DFT results

1. L12 Ni3Ge [Pm-3m]: LDA volume 11 Å³/atom
2. Sc2Y2AlN5 [R3m]: PBEsol volume 12 Å³/atom
3. barium monoferrite (BaFe2S4) [I4/m], +0.8% biaxial strain in the (001) plane: MACE-MPA-0 (machine-learned potential) volume 21 Å³/atom
4. cubic mercuric telluride [F-43m]: r²SCAN volume 36 Å³/atom; vs experiment: volume 33.70 Å³/atom (diffraction)
5. C3 N1 Ti4 [R-3m], +1.5% isotropic strain within the (0001) plane: MACE-MPA-0 (machine-learned potential) volume 10 Å³/atom
6. ordered Fe2Ga0.5Al0.5B2 [Cmmm]: PBEsol volume 9 Å³/atom
7. Sc2O2Se [I4/mmm]: PET-OMat-S (machine-learned potential) volume 15 Å³/atom
8. intermetallic Al2Cu [P-3m1]: WC volume 14 Å³/atom; vs experiment: Al2Cu (I4/mcm): volume 14.96 Å³/atom (diffraction)
9. ordered Sn0.5Ge0.5Se2 [I-4], -0.75% isotropic strain within the (001) plane: MS2 volume 30 Å³/atom
10. cubic zirconium oxide: LDA volume 11 Å³/atom; vs experiment: volume 11.34 Å³/atom (diffraction)
11. Sr2TiNbO6 (strontium titanium niobium oxide) [P4/mmm], +2.4% isotropic strain within the (100) plane: r²SCAN volume 13 Å³/atom
12. rocksalt hafnium mononitride [Fm-3m]: PBE volume 12 Å³/atom; vs experiment: volume 11.53 Å³/atom (diffraction)
13. tetragonal PbTiO3 [P4mm]: PBEsol volume 13 Å³/atom; vs experiment: volume 12.62 Å³/atom (298 K, diffraction)
14. NbCrN [P4/nmm], -1.5% biaxial strain in the (001) plane: PBE volume 11 Å³/atom; vs experiment: unstrained NbCrN (P4/nmm): volume 11.36 Å³/atom (diffraction)
15. LaBiAl2O6 (lanthanum bismuth aluminum oxide) [I-42m]: SevenNet-0 (machine-learned potential) volume 11 Å³/atom
16. intermetallic Cu3Mn [Pmmm], +1.5% isotropic strain within the (001) plane: PBEsol volume 12 Å³/atom
17. 1T-chromium disulfide, -0.8% isotropic strain within the (0001) plane: rev-vdW-DF2 volume 17 Å³/atom
18. RbZnFeF6 (rubidium zinc iron fluoride) [Imma]: PBE+U volume 16 Å³/atom
19. Nb3V2N5 (niobium vanadium nitride) [R-3m], under an applied pressure of 2 GPa: PBEsol volume 10 Å³/atom
20. W2MoS6 [P3m1], -3% biaxial strain in the (0001) plane: GFN1-xTB (tight binding) (remark: doubtful: it relaxed to a cell whose proportions differ from the given one's by over 8%) volume 16 Å³/atom
21. intermetallic Co9Cu [Amm2]: EAM (force field) volume 11 Å³/atom
22. Pb2SrZr3O9 (lead strontium zirconium oxide) [P4/mmm]: PBE volume 15 Å³/atom
23. Mg4ZrN4 [P-43m]: optB88-vdW volume 14 Å³/atom
24. half-Heusler TiFeSb: MACE-MPA-0 (machine-learned potential) volume 17 Å³/atom